Lu6UO12 in R-3, (0001) surface
functional: r2SCAN
surface energy: 0.94 J/m2

YCo3Ni2 in Cmmm
functional: r2SCAN
volume: 13.6 Å³/atom

Cs2S3 in Cmc21
functional: HSE06
calculated band gap: 2.42 eV

Zn2Sn2SbAs3 in C2, (101) facet
functional: r²SCAN+rVV10
surface energy: 0.78 J/m2

Li2EuSiS4 in I-42m, (001) facet
functional: r2SCAN
surface energy: 0.61 J/m2

Zr2CAs in P63/mmc
functional: r2SCAN
calculated band gap: 0.00 eV

BaGa2GeSe6 in P1, elements: Ga and Ge
functional: HSE06
energy of the cheapest swap of Ga and Ge: 0.14 eV

CaNb2Ru3 in P4/mmm
functional: r2SCAN
spin polarisation of the current, negative for the minority spin: 0.00 %
lowest plasma frequency of any direction: 2.29 eV
highest plasma frequency of any direction: 2.43 eV
resistivity times mean free path: 34.3 10⁻¹⁶ Ω m²
resistivity times mean free path, along the best axis: 34.1 10⁻¹⁶ Ω m²
resistivity times mean free path, along the worst axis: 34.3 10⁻¹⁶ Ω m²

LuPdP in Pnma
functional: r²SCAN+rVV10, with independent particles
film's extinction coefficient k at 193 nm: 1.72
film's refractive index n at 193 nm: 2.07

Ga2GeSe in I-42d
functional: HSE06
calculated band gap: 1.20 eV

Ba2IrO5 in Pnma
functional: Boltzmann equation in r²SCAN
remark: without scattering by spins
ratio of the lattice thermal conductivity in r2SCAN at 300 K in the best direction to that in the worst: 2.25
lattice thermal conductivity in r2SCAN at 300 K in the worst direction: 1.06 W/(m K)
mean lattice thermal conductivity at 300 K by the Boltzmann equation in r2SCAN: 1.59 W/(m K)

LiNbO3-type MgTiO3 in R3c
functional: r2SCAN
density: 3.92 g/cm³
energy above competing phases: 21 meV/atom
cohesive energy: 6.20 eV/atom
experiment: MgTiO3 (geikielite, rhombohedral, R-3): density 3.896 g/cm³ (X-ray)

In4Se3 in Pnnm, temperature: 600, bands: hse06, carriers: electrons, doping: 19
functional: perturbation theory (r²SCAN)
electronic permittivity, as AMSET was given it: 13.0

K2ZnO2 in Ibam
functional: HSE06
calculated least direct gap: 3.71 eV

YNiSi in P4/nmm
functional: r2SCAN
density: 5.50 g/cm³
energy above competing phases: 33 meV/atom
cohesive energy: 5.29 eV/atom
states at Fermi level: 0.86 per eV per atom

Rb2TeS in Pnma
functional: HSE06
calculated band gap: 2.68 eV

ThScSn in I4/mmm
functional: PBEsol
bulk modulus: 81 GPa

Li2CdTiO4 in P2/c
functional: HSEsol
formation energy: -2.34 eV/atom

Li4CrSbO6 in C2
functional: r²SCAN+U
Debye mean of the sound speeds: 4.32 km/s
highest sound speed in any direction: 7.84 km/s
lowest sound speed in any direction: 2.93 km/s
acoustic impedance of a polycrystal: 30.4 MRayl
least lattice thermal conductivity at 300 K by Cahill's model: 1.47 W/(m K)

B20 RuGe
functional: HSE06, harmonic
zero-point energy by HSE06: 38.2 meV per atom
lowest phonon among the waves that double the cell (negative if imaginary) by HSE06: 104 cm⁻¹
top of the phonon spectrum by HSE06: 329 cm⁻¹
mean force constant of Ge by HSE06: 205 N/m
mean frequency of Ge's vibrations by HSE06: 207 cm⁻¹

Fe2Si3 in P-3m1
functional: r2SCAN
shear modulus: 118 GPa
Young's modulus: 302 GPa

MgSc2O4 in Imma
functional: r²SCAN+rVV10
change of the mean refractive index with pressure: 0.18 10⁻³ per GPa
largest stress-optic coefficient: 4.90 per TPa
largest acousto-optic figure of merit for longitudinal sound: 0.10 10⁻¹⁵ s³/kg
largest Brillouin figure n⁷p²/ρv: 10.2 10⁻⁹ m² s/kg

InBi2Te in P4/mmm
functional: r²SCAN+rVV10
bulk modulus: 50 GPa

LiCrMo2O8 in P-1
functional: r²SCAN+U
shear modulus: 32 GPa
Young's modulus: 82 GPa

Fe2(C2O4)(HPO4)2·4H2O in P21/c
functional: r²SCAN+U
shear modulus: 17 GPa
Young's modulus: 43 GPa

Y4RuCd in F-43m
functional: G0W0 from r²SCAN
lifetime of electrons at 2 eV by G0W0: 4.47 fs
inelastic mean free path of electrons at 2 eV by G0W0: 0.4 nm
inelastic mean free path of electrons at 5 eV by G0W0: 0.1 nm
lifetime of holes at 2 eV by G0W0: 4.1 fs
inelastic mean free path of holes at 2 eV by G0W0: 0.3 nm

Mg3Se2S in Cc
functional: G0W0 from r²SCAN (with r²SCAN's spin-orbit coupling added)
calculated least direct gap by G0W0 with spin-orbit coupling: 4.75 eV
calculated excess of the least direct gap over the band gap by G0W0 with spin-orbit coupling: 0.00 eV

SrCd3O4 in Cmmm
functional: r2SCAN
formation energy: -1.67 eV/atom

LaZnSn in P63/mmc
functional: rev-vdW-DF2
formation energy: -0.70 eV/atom

CuN3 in I41/amd
functional: r²SCAN+rVV10
formation energy: 0.56 eV/atom
experiment: formation enthalpy 281 kJ/mol, or 0.728 eV per atom

MoOs2 in C2/m
functional: r2SCAN
formation energy: 0.00 eV/atom

Zr2TiN in Immm
functional: r2SCAN
resistivity at 300 K of a square wire 8 nm wide in r2SCAN, with any correction for spin-orbit coupling: 29.4 μΩ cm
Drude lifetime of the electrons at 300 K in r2SCAN, with any correction for spin-orbit coupling: 11.2 fs
phonon-limited resistivity at 77 K by Ziman's formula in r2SCAN, with any correction for spin-orbit coupling: 4.41 μΩ cm
plasma energy in r2SCAN, with any correction for spin-orbit coupling: 3.52 eV
rise of the phonon-limited resistivity with temperature at 300 K in r2SCAN, with any correction for spin-orbit coupling: 0.387 % per K
ratio of the highest to the lowest resistivity by direction in r2SCAN, with any correction for spin-orbit coupling: 2.52